With r2SCANh, we obtain for rutile manganese(II) fluoride (remark: without LO-TO splitting) a highest zone-center phonon of 484 cm-1. In the lab, it shows a highest zone-centre phonon of 476 cm⁻¹ (rutile, single crystal, 298 K, B2g, highest Raman-active mode; infrared modes not listed, Raman scattering).

With revPBE, we obtain for sodium ditungstate in Cmce, no. 64 a computed least direct gap of 3.90 eV.

Calculations on calcium fluoride in Fm3̄m, no. 225 with RPBE yield a volume of 14.7 Å³/atom. In experiments on it, the volume is 13.59 Å³/atom (298 K, diffraction).

Calculations on BaV₂O₆·H₂O in P2₁2₁2₁, no. 19 with MS2 yield a formation energy of -2.27 eV/atom.

Calculations on UB2 in P6/mmm with DFT (r2SCAN) yield a magnetic moment of 0.40 μB/atom.

Calculations on Bi3O4Cl in C2/c with BEEF-vdW yield a computed least direct gap of 2.64 eV.

Calculations on 3C-SiC in F-43m with optB88-vdW yield a TO phonon at Γ of 774 cm⁻¹. In the lab, SiC (F-43m) shows a zone-centre TO phonon of 796 cm⁻¹ (3C, bulk value).

With revPBE+D3, we obtain for fluorite cadmium fluoride in Fm3̄m, no. 225 a static dielectric constant of 9.4. Experimentally, it has a static permittivity of 8.49 (fluorite, 298 K).